Computed values

AuZnGe in F-43m, cubic by r2SCAN => hyperbolic bandwidth 0.00 eV, CIE 1976 a,b chroma 12, lightness L* 75, CIELAB a* 4, b* color value (+ yellow, − blue) -12, lowest plasma energy E_p over electric-field directions 7.06 eV
Zr2CSe MAX phase in P63/mmc by PBEsol, quasi-harmonic to first order => α_L (directional mean, 300 K, PBEsol) 6.8 ppm/K, average α_L (PBEsol, 300–1000 K) 7.7 ppm/K, average Grüneisen parameter at 300 K (PBEsol) 1.51 [lab value: linear thermal expansion coefficient 8.94 10⁻⁶/K (polycrystal, along c, 295 to 873 K, high-temperature X-ray diffraction)]
Cs2OsONI5 in I4mm, tetragonal by r²SCAN+rVV10 => wavenumber of the strongest IR band 1823 1/cm, integrated molar absorption coefficient of the strongest IR line 1471 km/mol per formula unit, total IR intensity per unit volume 4.66 km/mol per Å³, strength of the most intense infrared absorption line normalised to the summed strength of all lines 87 %, maximum zone-center phonon frequency without the nonanalytic correction 1823 1/cm
Ce4MgCo6Ge6 in Im-3m by r2SCAN (remark: the magnetic order is undecided) => largest site-resolved magnetic moment 1.16 μB, magnetic polarization J 0.08 T, spin polarization ratio at the Fermi energy (absolute value) 62 %
antimony selenoiodide in P3m1, trigonal by r²SCAN+rVV10 (remark: without LO-TO splitting) => highest optical phonon frequency at Γ 198 1/cm [lab value: SbSeI (Pnma): highest zone-centre phonon 206 cm⁻¹ (film, Raman scattering)]
TlI3 in R-3m by r²SCAN+rVV10 => ΔE_f -0.32 eV/atom
NaRa in Pm-3m, cubic by r2SCAN => V/N 57.7 Å3/atom
TiMoB in Cmcm, orthorhombic by anisotropic Eliashberg theory in PBEsol => T_c obtained by solving the anisotropic Eliashberg equations 0.0 K